Computed values

According to r2SCAN, Mn5Fe2 (C2/c) has an E_f of 0.08 eV atom⁻¹.
At the r2SCAN level, Ba2AgGa7 (#115) shows an E_f of -0.46 eV atom⁻¹.
According to r2SCAN, clathrate-I Na4Si23 has an E_f of 0.01 eV atom⁻¹.
According to r2SCAN, Li2AuZn (F-43m) has an E_f of -0.44 eV atom⁻¹.
At the r2SCAN level, Sc4Ni2C5 (#25) shows an E_f of -0.54 eV atom⁻¹.
According to r2SCAN, pseudowollastonite-type SrGeO3 (#15) has an E_f of -2.52 eV atom⁻¹.
According to r2SCAN+rVV10, La2ZnO4 (#62) has an E_f of -3.09 eV atom⁻¹.
At the r2SCAN+rVV10 level, YBiSe3 (#160) shows an E_f of -1.28 eV atom⁻¹.
At the r2SCAN+U level, Sr2NiUO6 (P21/c) shows an E_f of -3.02 eV atom⁻¹.
At the HSE06+D3 level, Lu2TeS2 (#71) shows an E_f of -2.03 eV atom⁻¹.
According to r2SCANh, CdWN2 (#186) has an E_f of -0.17 eV atom⁻¹.
According to r2SCAN, kyanite (Al2SiO5) (#2) has an E_f of -3.21 eV atom⁻¹. Experimentally, it has a formation enthalpy of -2590 kJ/mol (298.15 K, solution calorimetry and heat capacities).